First-principles data

Mg6As2PBr3 [R32]
functional: GGA-PBEsol
volume: 25.2 Å³/atom

AuGaGeTe3Se [P1]
functional: MACE-MPA-0 (machine-learned potential)
volume: 30.5 Å³/atom

NbV3O10 [Pm]
functional: MACE-MPA-0 (machine-learned potential)
remark: doubtful: it relaxed to a cell whose proportions differ from the given one's by over 8%
volume: 16.2 Å³/atom

CdZn3O4 [Pm]
functional: GGA-PBEsol
volume: 12.9 Å³/atom

Rb2Ag8Te3Se3 [Pmm2]
functional: GGA-PBEsol
volume: 25.1 Å³/atom

Ti3Co3Si2Ge [P-6]
functional: DFT-LDA
volume: 12.5 Å³/atom

TaNbC2 [P4/mmm]
functional: DFT-LDA
volume: 10.8 Å³/atom

Ca8Bi4SO [Cmmm]
functional: MACE-MPA-0 (machine-learned potential)
volume: 29.7 Å³/atom

SiGe [Pmma]
functional: PET-OMAD-S (machine-learned potential)
volume: 21.2 Å³/atom

In2Ga2AsP3 [Fmm2]
functional: GGA-PBEsol
volume: 23.3 Å³/atom

NaCu4SO3 [P3m1]
functional: GGA-PBE
volume: 12.9 Å³/atom

Mn3Ir [P63/mmc]
functional: r2SCAN meta-GGA
volume: 11.4 Å³/atom

Ti2ReRu [Fm-3m]
functional: GGA-PBE
volume: 14.9 Å³/atom

SnSiO4 [P-421m]
functional: GGA-PBE
volume: 10.2 Å³/atom

1T-TaS2
functional: PBE+D3(BJ)
volume: 18.5 Å³/atom
lab value: TaS2 (Fmm2): volume = 35.06 Å³/atom (diffraction)

HfSnS4 [I41/a]
functional: SevenNet-l3i5 (machine-learned potential)
volume: 21.4 Å³/atom